Calculated properties

Ga3AlN4 (space group Cm) was studied in DFT-PBE, where its hole effective mass mh* harmonically averaged over directions equals 0.478 m_0.
Within LDA+U, CrCuO2 (space group C2/m) (+2.4% strain along the [001] axis, no transverse cell relaxation) is found to have a maximum local spin moment of 2.856 Bohr magnetons. Experimentally, CrCuO2 (R-3m) has an ordered moment of 2.8 μB (for Cr, give or take 0.2, the largest moment of an elliptical helix, at 5 K, by neutron diffraction, on a single crystal).